| Crystal | Symmetry | System | Functional | Remark | Result | observed |
|---|---|---|---|---|---|---|
| Cu6TaO8Cl | Fm-3m | - | r²SCAN+U+rVV10 | - | formation energy from the elements -1.3 eV/atom | - |
| Ca8AlV3O16 | P-1 | - | r²SCAN+U | - | formation energy from the elements -3.1 eV/atom | - |
| CuGa5O8 | F-43m | - | r2SCAN | - | modulus of rigidity 65 GPa; Young's modulus 174 GPa | - |
| Fe2Co3 | I4/mmm | (110) surface | r2SCAN | - | surface energy per unit area 2.7 J/m^2 | - |
| Ti2BC | Cmcm | - | r2SCAN | - | formation energy from the elements -1.0 eV/atom | - |
| SrGa2Te4 | I422 | - | r²SCAN+rVV10 | - | average volume per atom 33 Å3/atom | SrGa2Te4 (Cccm): volume = 32.54 Å³/atom (diffraction) |
| TaNTe(001) | P4/nmm | - | r2SCAN | - | E_vac − EF 5.3 eV | - |
| Al34(NH)4(NH2)N31 | Cm | vacant nitrogen site (Vac_{N}) | the study of a defect in HSE06 (on r²SCAN's structures) | - | depth of the defect donor level from the conduction band edge (HSE06 hybrid functional) 1.84 eV; HSE06-calculated depth of the deepest anion vacancy defect level, measured from the nearer of the VBM and CBM 1.84 eV | - |
| Y2HgSe4 | Fd-3m | - | r²SCAN+rVV10 | - | formation energy from the elements -1.6 eV/atom | - |
| Ba3HgMn2(SO4)6 | P312 | - | r²SCAN+U | the magnetic order is undecided | net spin moment 0.3 μ_B/atom | - |
| Ag4Mg3TeO8 | R-3m | - | r²SCANh | - | average volume per atom 13 Å3/atom | - |
| InSbO2F4 | P21/c | - | r²SCAN+rVV10 | - | modulus of rigidity 42 GPa; Young's modulus 100 GPa | - |
| SbTe2(11-20) | P-3m1 | - | r²SCAN+D4 | perhaps lowered by a distortion | surface energy per unit area 0.2 J/m^2 | - |
| Ni3MnO6 | R3 | - | r²SCAN+U | - | energetic preference for ferromagnetism over the lowest-lying alternative ordering -28 meV per magnetic atom | - |
| scandium orthotantalate | Cmmm | - | r2SCAN | - | modulus of rigidity 102 GPa; Young's modulus 263 GPa | - |
| Ni3Ga3Al(01-15) | R3m | - | r2SCAN | on the first side of (01−15), next to Ni | r²SCAN barrier height ΔE‡ for dissociating adsorbed H2 0.22 eV; E_ads(dissociated H2, adjacent fragments, r2SCAN) -0.52 eV; r²SCAN transition state energy for dissociative chemisorption of H2 -0.03 eV | - |
| FeCoAs | P-62m | compare: mixture | PBEsol | - | V_PBEsol 11.89 Å3/atom; PBEsol formation energy -0.170 eV/atom; maximum local magnetic moment (PBEsol) 2.10 μB | - |
| Ta2WAu2(107) | I4/mmm | - | r²SCAN+rVV10 | - | E_vac − EF 4.8 eV | - |
| TiCuGe | Pnma | - | r2SCAN | - | modulus of rigidity 65 GPa; Young's modulus 170 GPa | - |
| Ge-fresnoite (barium titanium germanate) | P4bm | - | DD-r²SCANH with spin-orbit coupling | - | calculated VBM–CBM gap 7.1 eV | - |
| LiAgAl2Se4 | I-4 | - | HSE06 | - | calculated VBM–CBM gap 3.2 eV | - |
| Sc2ReB3 | Cmcm | - | r2SCAN | - | formation energy from the elements -0.6 eV/atom | - |
| Ba2BiInO6(110) | Fm-3m | - | r2SCAN | - | surface energy per unit area 1.2 J/m^2 | - |
| LiZnGaAs2 | P-4m2 | - | r²SCAN+rVV10 | - | density ρ 5.04 g/cm^3; cohesive energy per atom 3.00 eV/atom | - |
| Cd2Nb2O7 | Fd-3m | - | r2SCAN | - | net spin moment 0.0 μ_B/atom | - |
| ordered Mg0.5Zn0.5BeTe2 | Pc | - | r2SCAN | - | formation energy from the elements -0.6 eV/atom | - |
| LaBiSe | P4/nmm | - | r²SCAN+rVV10 | - | density ρ 8.06 g/cm^3; energy above the convex hull of competing phases -72 meV atom⁻¹; cohesive energy per atom 4.82 eV/atom; total density of states (TDOS) at EF 0.06 per eV per atom | - |
| TiO2 | Pnnm | - | r2SCAN | - | average volume per atom 12 Å3/atom | TiO2 (P42/mnm): volume = 10.38 Å³/atom (diffraction) |
| (CH4)8(CS2) | P1 | - | r²SCAN+rVV10 | - | density ρ 0.79 g/cm^3; energy above the convex hull of competing phases 23 meV atom⁻¹; cohesive energy per atom 3.71 eV/atom | - |
| Mg3Hf4Co4Cu3Sb7 | R3 | - | r2SCAN | - | optical dielectric constant calculated with r2SCAN 20.31 | - |
| NiAs-type vanadium monotelluride(11-20) | P63/mmc | - | r²SCAN+rVV10 | - | surface energy per unit area 1.2 J/m^2 | - |
| AgAlSnSe4 | Imma | - | HSE06 | - | calculated VBM–CBM gap 0.7 eV | AgAlSnSe4 (tetragonal): band gap = 1.85 eV |